Crystal; Symmetry; System; Functional; Remark; Result; measured
C54 TiGe2; Fddd; compare: mixture; PBEsol; -; "volume in PBEsol 15.49 Å³ per atom; formation energy in PBEsol -0.519 eV per atom"; volume 15.97 Å³/atom (diffraction)
tetragonal NiRh2Pt2(103) surface; I4/mmm, tetragonal; -; r2SCAN; -; work function 4.91 eV; -
monoclinic Hf2Po; C2/m, monoclinic; -; r2SCAN; -; "density 11.37 g/cm³; energy above competing phases 26 meV/atom; cohesive energy 5.32 eV/atom; states at Fermi level 0.62 per eV per atom"; -
orthorhombic Ac3P2S; Immm, orthorhombic; -; r²SCAN+rVV10; -; "density 7.14 g/cm³; energy above competing phases -6 meV/atom; cohesive energy 5.62 eV/atom; states at Fermi level 0.28 per eV per atom"; -
cubic Ti6PdZn; F4132, cubic; -; r²SCAN+rVV10; -; formation energy -0.24 eV per atom; -
orthorhombic Na3LaH2O2; Pmma, orthorhombic; -; r2SCAN; -; volume 15.0 Å³ per atom; -
tetragonal ThZr2Te; P42/n, tetragonal; -; r2SCAN; -; "density 8.66 g/cm³; energy above competing phases 156 meV/atom; cohesive energy 5.36 eV/atom; states at Fermi level 0.87 per eV per atom"; -
rhombohedral Mg5Rh4Hg2; R-3m, rhombohedral; -; r2SCAN; -; volume 16.0 Å³ per atom; -
rhombohedral KZr3N4; R-3m, rhombohedral; -; r2SCAN; -; "shear modulus 97 GPa; Young's modulus 241 GPa"; -
orthorhombic Ti5SiSb3; Pnma, orthorhombic; -; r2SCAN; -; bulk modulus 109 GPa; -
trigonal NaScZr2B5; P-3m1, trigonal; face: (1 1 4); r2SCAN; -; "mean surface energy of the equilibrium shape 0.89 J/m²; share of the equilibrium shape on its main form of face 74 %; elongation of the equilibrium shape 1"; -
orthorhombic ThRu2P2; Pnma, orthorhombic; -; r2SCAN; -; "shear modulus 47 GPa; Young's modulus 130 GPa"; -
FeGeSi30; P1; -; r2SCAN; -; magnetic moment 0.00 μB per atom; -
monoclinic Ni5Ge3(131) surface; C2/c, monoclinic; non-spin-polarized; r2SCAN; -; surface energy 1.47 J/m²; -
orthorhombic Fe2RhBO6; Pnma, orthorhombic; -; r²SCAN+U; -; bulk modulus 204 GPa; -
tetragonal Ni3Rh2AgGa4Bi; P4/nmm, tetragonal; -; r2SCAN; -; "density 10.15 g/cm³; energy above competing phases 66 meV/atom; cohesive energy 4.13 eV/atom; states at Fermi level 0.31 per eV per atom"; -
rhombohedral KTbS2; R-3m, rhombohedral; -; PBEsol; -; energy to lift an f electron into the empty bands, in the Hubbard-I limit 3.5 eV; -
NiZrTe2; P3m1; -; r²SCAN+rVV10; -; theoretical least direct gap 0.41 eV; -
hexagonal VNiSi; P-62m, hexagonal; non-spin-polarized; r2SCAN; -; formation energy -0.56 eV per atom; -
rhombohedral tricalcium tungstate; R-3, rhombohedral; -; PBEsol; -; "shear modulus 51 GPa; Young's modulus 134 GPa"; -
monoclinic Cu2ZnGeO4; P2/c, monoclinic; -; r2SCAN; -; magnetic moment 0.00 μB per atom; -
tetragonal LiLa2CuO2Te2; P-4m2, tetragonal; -; r2SCAN; -; "shear modulus 37 GPa; Young's modulus 93 GPa"; -
Ag2Al2TeS3; C2; -; HSE06; -; formation energy -0.78 eV per atom; -
triclinic Li2GdHfNb20O32; P1, triclinic; -; r2SCAN; -; volume 12.9 Å³ per atom; -
alpha-iron(III) oxide; R-3c, rhombohedral; -; PBEsol; the magnetic order is undecided; "largest atomic moment 3.13 μB; magnetisation 0.00 T"; ordered moment 4.22 μB (for Fe), saturation magnetisation 0.00276 T (hematite (α), weak moment from spin canting)
rhombohedral KErS2; R-3m, rhombohedral; -; r2SCAN; -; formation energy -2.19 eV per atom; -
monoclinic Tl2Ca11Co3(SeO3)16; C2, monoclinic; -; r²SCAN+U; -; volume 16.8 Å³ per atom; -
CsCuSnS3; I-4m2; -; r²SCAN+rVV10; -; formation energy -0.78 eV per atom; -
monoclinic MgIn2SeS3; C2/m, monoclinic; -; r²SCAN+rVV10; -; bulk modulus 72 GPa; -
rhombohedral TiW2C2; R-3m, rhombohedral; dilute solid solution of copper; r2SCAN; -; "heat of solution of Cu 1.86 eV; heat of solution of Cu at saturation 1.86 eV; change of volume by one atom of Cu -1.1 Å³; excess of the heat at saturation over that from the element 0.00 eV"; -
chalcopyrite magnesium silicon arsenide; -; -; r²SCAN, quasi-harmonic to first order; -; thermal expansion along c at 300 K by r2SCAN -2.8 10⁻⁶/K; -
tetragonal ordered Sr0.5Ca1.5O3; P4/nmm, tetragonal; -; r²SCAN+rVV10; -; volume 13.2 Å³ per atom; -